{"formula": "westerveldite (FeAs)", "case": "(001)-oriented surface, 5.9 Å film", "xc": "DFT-PBEsol", "remark": "not the ground state", "E_vac − EF [eV]": 4.93}
{"formula": "TlInTe", "sg": "Cmc21", "xc": "DFT-PBEsol", "N(E) within ~0.4 eV of EF [states/eV per atom]": 0.260, "energy relative to the composition-weighted average of In2Te and Tl2Te in their P63/mmc forms [meV atom⁻¹]": 3.147}
{"formula": "tetragonal NiIr4Ru4", "sg": "I4/mmm", "xc": "vdW-DF3-opt2", "N(E) within ~0.2 eV of EF [states/eV per atom]": 0.885}
{"formula": "monoclinic AlB3N2P2", "sg": "Cm", "xc": "r²SCAN+D3(BJ)", "strong optical absorption onset E_onset at 10 μm⁻¹ [eV]": 2.678, "spectral reflectance at 589 nm [%]": 24.45, "n at 589 nm": 2.957, "extinction coefficient k at 589 nm": 0.001, "n at 193 nm": 2.619, "extinction coefficient k at 193 nm": 1.523}
{"formula": "rhombohedral HgK2Cs2Sb2 (11-20)", "sg": "R-3m", "case": "15.2 Å film", "xc": "DFT (LDA)", "VBM depth below vacuum [eV]": 2.42}
{"formula": "hexagonal BiHf4AsP2 (11-20)", "sg": "P-6m2", "case": "7.5 Å film", "xc": "MACE-MPA-0 (machine-learned potential)", "specific surface energy [J m⁻²]": 1.43}
{"formula": "tetragonal Zn3Mg2S4Se", "sg": "I-4m2", "case": "P substituting for S (next to 4 Zn), 1 in 12", "xc": "DFT-PBEsol", "net spin magnetisation per cell [Bohr magnetons]": 1, "maximum local spin moment [Bohr magnetons]": 0.272}
{"formula": "ScTaO4", "sg": "Pmn21", "case": "(100) surface, 7.8 Å film", "xc": "r²SCAN+rVV10", "remark": "doubtful: it includes the strain energy of another functional's geometry", "specific surface energy [J m⁻²]": 0.67}
{"formula": "cubic RhCa2 (111)", "sg": "Fm-3m", "case": "11.8 Å film", "xc": "DFT-PBEsol", "N(E) within ~0.2 eV of EF [states/eV per atom]": 0.863}
{"formula": "orthorhombic Al6NiRu3 (010)", "sg": "Amm2", "case": "8.6 Å film", "xc": "DFT (r2SCAN)", "E_vac − EF [eV]": 4.69}
{"formula": "orthorhombic CoNd2BaO5", "sg": "Immm", "xc": "DFT (r2SCAN)", "mean atomic volume [A^3/atom]": 14.7, "measured": "volume = 14.87 Å³/atom (diffraction)"}
{"formula": "PtPd5As", "sg": "P4/mmm", "xc": "DFT (r2SCAN)", "N(E) within ~0.4 eV of EF [states/eV per atom]": 0.745}